Simulation summary

Sc5MgSi (P2/m) by DFT-r2SCAN => largest atomic magnetic moment 0.52 μB, net magnetization 0.00 T, magnitude of the spin polarization at the Fermi level 0.00 %, energy of the lowest non-ferromagnetic order relative to the ferromagnetic state -20 meV per magnetic atom
Ni3FeGe4 (No. 6) by DFT-PBEsol (remark: the magnetic order is undecided) => largest atomic magnetic moment 0.84 μB, net magnetization 0.00 T, magnitude of the spin polarization at the Fermi level 0.00 %, energy of the lowest non-ferromagnetic order relative to the ferromagnetic state -1 meV per magnetic atom
Cr4Sr3O12 (No. 229) by DFT-PBEsol (remark: the magnetic order is undecided) => largest atomic magnetic moment 1.22 μB, net magnetization 0.00 T, magnitude of the spin polarization at the Fermi level 34 %, energy of the lowest non-ferromagnetic order relative to the ferromagnetic state 3 meV per magnetic atom
V2Nb3Te4 (No. 10) by DFT-r2SCAN => largest atomic magnetic moment 1.26 μB, net magnetization 0.00 T, magnitude of the spin polarization at the Fermi level 0.00 %, energy of the lowest non-ferromagnetic order relative to the ferromagnetic state -43 meV per magnetic atom
TiZrGe2N5 (No. 187) by DFT-r2SCAN (remark: the magnetic order is undecided) => largest atomic magnetic moment 0.21 μB, net magnetization 0.00 T, magnitude of the spin polarization at the Fermi level 0.00 %
CuSrAsF7 (No. 186) by DFT-r2SCAN => largest atomic magnetic moment 0.75 μB, net magnetization 0.00 T, energy of the lowest non-ferromagnetic order relative to the ferromagnetic state -77 meV per magnetic atom
Bi2Ni2O5 (P-1) by r²SCAN+U+rVV10 => largest atomic magnetic moment 1.67 μB, net magnetization 0.00 T, energy of the lowest non-ferromagnetic order relative to the ferromagnetic state -55 meV per magnetic atom
Fe3IrCd (P4/nmm) by DFT-r2SCAN => largest atomic magnetic moment 3.08 μB, net magnetization 1.48 T, magnitude of the spin polarization at the Fermi level 37 %, energy of the lowest non-ferromagnetic order relative to the ferromagnetic state 5 meV per magnetic atom
cobaltous oxide (CoO) (No. 12) by r²SCAN+U => largest atomic magnetic moment 2.58 μB, net magnetization 0.00 T, energy of the lowest non-ferromagnetic order relative to the ferromagnetic state -66 meV per magnetic atom; vs observed: CoO (NaCl type): ordered moment 3.8 μB (for Co, low temperature, type 2 structure, moment 11.5 deg from [001], neutron diffraction)
Al2Fe4O9 (No. 165) by DFT-r2SCAN => largest atomic magnetic moment 3.74 μB, net magnetization 0.00 T, energy of the lowest non-ferromagnetic order relative to the ferromagnetic state -301 meV per magnetic atom
gillespite I (FeBaSi4O10) by r²SCAN+U (remark: the magnetic order is undecided) => largest atomic magnetic moment 3.45 μB, net magnetization 0.20 T, energy of the lowest non-ferromagnetic order relative to the ferromagnetic state 0.0 meV per magnetic atom
MnPdGe (Pnma) by DFT-r2SCAN (remark: the magnetic order is undecided) => largest atomic magnetic moment 3.95 μB, net magnetization 0.00 T, magnitude of the spin polarization at the Fermi level 0.00 %, energy of the lowest non-ferromagnetic order relative to the ferromagnetic state -3 meV per magnetic atom; vs observed: MnPdGe (P-62m): saturation moment per atom 1.167 μB (powder, 6 K, saturation magnetization)